Calculations on PtNi6Cu (space group P4/mmm) with DFT (PBEsol) yield a volume per atom of 11.1 Å³/atom. Calculations on Sr2Li2CuAgO4 (space group No. 5) with DFT (r2SCAN) yield a volume per atom of 14.5 Å³/atom. With DFT (PBEsol), we obtain for Zr3Pd5 (space group No. 123) a volume per atom of 17.1 Å³/atom. With r2SCAN+SOC, we obtain for Ta8Sn (space group No. 139) a volume per atom of 18.4 Å³/atom. Calculations on SrNiSn2Pb (space group Imm2) with DFT (PBEsol) yield a volume per atom of 24.9 Å³/atom. With DFT (r2SCAN), we obtain for Ti5C2N3 (space group No. 71) a volume per atom of 9.7 Å³/atom. Calculations on Cs4CuAg3O4 (space group No. 42) with DFT (LDA) yield a volume per atom of 24.5 Å³/atom. Calculations on Y2Au2Sn (space group No. 136) with PET-MAD-S 1.6 (machine-learned potential) yield a volume per atom of 23.4 Å³/atom. With DFT (PBEsol), we obtain for ordered Sr0.75Ca0.25Ag2Al2 (space group No. 107) a volume per atom of 21.1 Å³/atom. Calculations on Sr3Tl6AsP5 (space group No. 8) with DFT (PBEsol) yield a volume per atom of 27.4 Å³/atom. With DFT (PBEsol), we obtain for BaAgPdZn2 (space group No. 22) a volume per atom of 21.2 Å³/atom. With DFT (r2SCAN), we obtain for Ti5MoRu4 (space group No. 123) a volume per atom of 14.7 Å³/atom. With DFT (PBEsol), we obtain for ZrCo2Ni4 (space group No. 139) a volume per atom of 11.8 Å³/atom. With DFT (r2SCAN), we obtain for ZrPtGa (space group No. 189) a volume per atom of 17.6 Å³/atom. Calculations on Sr2SnSbP (space group Cm) with DFT (r2SCAN) yield a volume per atom of 31.4 Å³/atom. With DFT (r2SCAN), we obtain for Au2InBi (space group No. 187) a volume per atom of 24.1 Å³/atom. Calculations on ordered SrNi2Ge0.5Si0.5 (space group No. 164) with PET-OMat-S (machine-learned potential) yield a volume per atom of 18.9 Å³/atom. Calculations on Pt3TeSe2S3 (space group No. 8) with rev-vdW-DF2 yield a volume per atom of 20.0 Å³/atom. Calculations on In3Te (space group No. 123) with DFT (PBEsol) yield a volume per atom of 27.3 Å³/atom. Calculations on Mg2CdSe2Te (space group No. 36) with PET-OMAD-S (machine-learned potential) yield a volume per atom of 28.8 Å³/atom. With DFT (PBEsol), we obtain for MgY2Ga2 (space group No. 127) a volume per atom of 22.6 Å³/atom. Calculations on Al2Se3 (space group No. 109) with hybrid DFT (HSE06) yield a volume per atom of 27.9 Å³/atom. Measurements on Al2Se3 (Cc) find a volume of 24.63 Å³/atom (diffraction). With SevenNet-0 (machine-learned potential), we obtain for AgGa4Al3 (space group No. 12) (remark: doubtful: it relaxed to a cell whose proportions differ from the given one's by over 8%) a volume per atom of 18.3 Å³/atom. With MACE-MPA-0 (machine-learned potential), we obtain for CsIBr2 (space group R-3m) a volume per atom of 42.8 Å³/atom.